First-principles data

| Crystal | Symmetry | lab value | Theory | Highest phonon frequency [cm-1] | Mean phonon frequency [cm-1] | Debye temperature of the mean phonon frequency [K] | Widest phonon gap [cm-1] | Zero point energy [meV/atom] | Isochoric specific heat at 298 K [J/(g K)] |
|---|---|---|---|---|---|---|---|---|---|
| rock-salt ZrC | Fm-3m, no. 225 | Debye temperature = 699 K (experimental value quoted from Chang) | r2SCAN | 673 | 372 | 714 | 74 | 69.2 | 0.364 |